## Ag2HgSe2SnTe2 (C2)
HSE06 results
theoretical largest gap near E_F: 0.402 eV
theoretical highest occupied to lowest unoccupied eigenvalue gap: 0.402 eV

## HgMnO3 (R-3), neutral Hg_Mn, supercell size: 40 atoms
HSE06 results
remark: doubtful
theoretical largest gap near E_F: 1.154 eV

## zinc molybdenum oxide (P2/c)
PBE0-1/3 results
theoretical largest gap near E_F: 5.055 eV
theoretical highest occupied to lowest unoccupied eigenvalue gap: 5.055 eV
measured: band gap = 3.22 eV (wolframite)

## PtS10Sn2Zr2 (P-3m1), Sc_Zr, on 1 of 6 sublattice sites
optB88-vdW results
theoretical largest gap near E_F: 0.264 eV
theoretical highest occupied to lowest unoccupied eigenvalue gap: 0.000 eV

## SO3 (P21/c), H substituting for O (site 1 of 3), 1 in 24
GW (G₀W₀@r²SCAN) results
remark: doubtful
theoretical largest gap near E_F: 4.508 eV

## SrB2S4 (Cc)
HISS results
theoretical largest gap near E_F: 4.096 eV
theoretical highest occupied to lowest unoccupied eigenvalue gap: 4.096 eV

## ordered W0.5Mo0.5SSe (Pmm2)
sX-LDA results
theoretical largest gap near E_F: 0.956 eV
theoretical highest occupied to lowest unoccupied eigenvalue gap: 0.956 eV
measured: W0.5Mo0.5SSe (alloy, P63/mmc): optical gap = 1.74 eV (nanostructure, UV-Vis absorbance)

## AlAs5B2Ga2 (R3m), Cd_Ga (site 2 of 2), on 1 of 6 sublattice sites
HSE06 results
theoretical largest gap near E_F: 0.511 eV
theoretical highest occupied to lowest unoccupied eigenvalue gap: 0.000 eV

## MgTl2SnS4 (I-42m), Sb substituting for Sn, 1 in 4
evGW@r²SCAN results
theoretical largest gap near E_F: 0.863 eV
theoretical highest occupied to lowest unoccupied eigenvalue gap: 0.730 eV

## Cd3S2Se (R3), Sb_Se (site 2 of 2), on 1 of 4 sublattice sites
HSE06 results
remark: doubtful: a hybrid seldom loses a moment, so this one has probably kept a false state from its start
theoretical largest gap near E_F: 1.051 eV
theoretical highest occupied to lowest unoccupied eigenvalue gap: 0.000 eV
total spin magnetic moment of the cell: 0.000 μ_B
largest atomic spin magnetic moment: 0.000 μ_B

## ordered Mg0.25Zn0.75Se (P-43m), Te_Se, on 1 of 16 sublattice sites
r²SCAN+D3(BJ)-ATM results
theoretical largest gap near E_F: 2.082 eV
theoretical highest occupied to lowest unoccupied eigenvalue gap: 2.082 eV

## RbMgBO3 (P213), neutral B interstitial, 24-atom cell
vdW-DF results
theoretical largest gap near E_F: 3.387 eV
theoretical highest occupied to lowest unoccupied eigenvalue gap: 0.777 eV

## HfTiO4 (Pnc2)
HSE06 results
theoretical largest gap near E_F: 4.888 eV
theoretical highest occupied to lowest unoccupied eigenvalue gap: 4.888 eV
measured: HfTiO4 (orthorhombic, Pbcn): optical gap = 3.42 eV (film, annealed, indirect allowed transition, XPS Hf:Ti 0.38:0.62, optical absorption)

## Au3KNa2P2 (R-3m), neutral Vac_P, supercell size: 32 atoms
HSE06 results
theoretical largest gap near E_F: 0.780 eV
theoretical highest occupied to lowest unoccupied eigenvalue gap: 0.000 eV

## BGaP2 (Pmc2_1), Sb_P (site 2 of 2), on 1 of 16 sublattice sites
HSE06 results
theoretical largest gap near E_F: 0.785 eV
theoretical highest occupied to lowest unoccupied eigenvalue gap: 0.785 eV

## Hg3Zn5SSe7 (Pm)
r²SCAN+rVV10 results
theoretical largest gap near E_F: 0.669 eV
theoretical highest occupied to lowest unoccupied eigenvalue gap: 0.669 eV

## CsKSnZn (Amm2)
HSE06 results
theoretical largest gap near E_F: 0.691 eV
theoretical highest occupied to lowest unoccupied eigenvalue gap: 0.691 eV

## fluorite calcium difluoride, K_Ca, dopant: K, 25%
r²SCANh results
theoretical largest gap near E_F: 7.987 eV
total spin magnetic moment of the cell: 1 μ_B
largest atomic spin magnetic moment: 0.130 μ_B
measured: undoped CaF2 (fluorite, Fm-3m): band gap = 12.2 eV (low temperature)

## CaMn2O6Sn (R3)
TPSSh results
remark: doubtful
theoretical largest gap near E_F: 0.979 eV

## In2N7Sc2Y3 (R3m), neutral Y_Sc (site 2 of 2), supercell size: 42 atoms
GW (G₀W₀@PBEsol) results
theoretical largest gap near E_F: 1.592 eV
theoretical highest occupied to lowest unoccupied eigenvalue gap: 1.592 eV

## BeHg6Te7 (R3)
HSE06 results
theoretical largest gap near E_F: 0.419 eV
theoretical highest occupied to lowest unoccupied eigenvalue gap: 0.419 eV

## mullite-type Al4Bi2O9, P_O (site 2 of 4), on 1 of 18 sublattice sites
PBEsol results
theoretical largest gap near E_F: 1.199 eV
theoretical highest occupied to lowest unoccupied eigenvalue gap: 0.000 eV

## Ca6SeTe5 (C2/m), Bi substituting for Te (site 1 of 3), 1 in 20
r2SCAN results
theoretical largest gap near E_F: 1.109 eV
theoretical highest occupied to lowest unoccupied eigenvalue gap: 0.275 eV

## Ag2BeGeS4 (I-4), Se_S, dopant: Se, 5%
HSE06 results
theoretical largest gap near E_F: 2.616 eV
theoretical highest occupied to lowest unoccupied eigenvalue gap: 2.616 eV

## Ge3Na2P3 (P-1)
WC results
theoretical largest gap near E_F: 1.055 eV
theoretical highest occupied to lowest unoccupied eigenvalue gap: 1.055 eV

## AlBGa2N4 (P-42m)
HSE06 results
theoretical largest gap near E_F: 4.289 eV
theoretical highest occupied to lowest unoccupied eigenvalue gap: 4.289 eV

## AcHLiSb (P3m1)
r²SCAN+rVV10 results
theoretical largest gap near E_F: 1.748 eV
theoretical highest occupied to lowest unoccupied eigenvalue gap: 1.748 eV

## chalcopyrite silver gallium disulfide (I-42d), Bi_Ag, dopant: Bi, 12.5%
revPBE0 results
theoretical largest gap near E_F: 1.317 eV
theoretical highest occupied to lowest unoccupied eigenvalue gap: 1.252 eV
measured: undoped AgGaS2 (chalcopyrite, I-42d): band gap = 2.7 eV (298 K)

## ordered MoSSe0.5Te0.5 (P-6m2), neutral Te_S (site 1 of 2), supercell size: 36 atoms
PBE0-1/3 results
theoretical largest gap near E_F: 1.472 eV
theoretical highest occupied to lowest unoccupied eigenvalue gap: 1.472 eV

## ScIn2Ga2N5 (Cm), neutral In-on-Ga antisite (site 2 of 2), 30-atom cell
HSE06 results
theoretical largest gap near E_F: 2.122 eV
theoretical highest occupied to lowest unoccupied eigenvalue gap: 2.122 eV

## Cs2LiMnO4 (Cmc2_1), F_O (site 2 of 3), on 1 of 16 sublattice sites
HSE06 results
theoretical largest gap near E_F: 3.517 eV
theoretical highest occupied to lowest unoccupied eigenvalue gap: 3.517 eV
total spin magnetic moment of the cell: 9 μ_B
largest atomic spin magnetic moment: 2.459 μ_B

## S4Sb6Te5, neutral Te_S (site 1 of 4) in a sheet, supercell size: 30 atoms
LDA results
theoretical largest gap near E_F: 0.750 eV
theoretical highest occupied to lowest unoccupied eigenvalue gap: 0.750 eV